First-principles data

Measurements on Al (Fm-3m) at ambient pressure find a volume of 16.41 Å³/atom (diffraction). Al (Fm-3m) (at 20 GPa) was studied in EAM (force field), where its atomic volume equals 13.9 Å³/atom. CsLaS2 (R-3m) was studied in PET-OMAD-S (machine-learned potential), where its atomic volume equals 31.4 Å³/atom. aluminum diboride (P6/mmm) was studied in DFT-PBEsol, where its atomic volume equals 8.5 Å³/atom. SnGeSi4 (I-4m2) was studied in GFN1-xTB (tight binding), where its atomic volume equals 23.8 Å³/atom.